Calculated properties

Compound & Symmetry & Method & Heat of formation [eV atom⁻¹] & measured \\
\hline
La2Au & Pnma & r2SCAN+rVV10 & -0.61 & - \\
AuIrTi₂ & Fm-3m, No. 225 & DFT (r2SCAN) & -0.54 & - \\
ClInO & Pmmn, No. 59 & optB86b-vdW & -1.54 & - \\
FeMnNi₆ & P4/mmm, No. 123 & DFT (r2SCAN) & -0.18 & - \\
LaBi3O2S4 & Pmma & DFT (PBE) & -1.21 & - \\
MnO & Pbca, No. 61 & DFT (r2SCAN) & -1.87 & MnO (cubic, Fm-3m): formation enthalpy -385 kJ/mol (298 K) \\
AlAsO₄ & Cmcm, No. 63 & DFT (r2SCAN) & -2.14 & AlAsO4 (P3121): formation enthalpy -1431.1 kJ/mol (298.15 K) \\
GdScSi & P4/nmm, No. 129 & r2SCAN+rVV10 & -0.73 & - \\
C₅MoTa₄ & I4/m, No. 87 & DFT (r2SCAN) & -0.53 & - \\
InPd & Pm-3m, No. 221 & DFT (r2SCAN) & -0.57 & formation enthalpy -0.6364 eV/atom (powder, 320 K, liquid-tin solution calorimetry) \\
ordered Ge₀.₅Si₀.₅O₂ & Pc, No. 7 & r2SCAN+U & -2.47 & - \\
BaCd₇Pt₂ & P6/mmm, No. 191 & DFT (r2SCAN) & -0.31 & - \\
Br₂Pd₃S₄ & C2/m, No. 12 & optB86b-vdW & -0.30 & - \\
O₆RaSr₂Te & R3m, No. 160 & DFT (r2SCAN) & -2.48 & - \\
Ce₂O₂₇W₉ & Cmmm, No. 65 & DFT (r2SCAN) & -2.52 & - \\
Pt₃Zr₅ & P6₃/mcm, No. 193 & DFT (r2SCAN) & -0.91 & - \\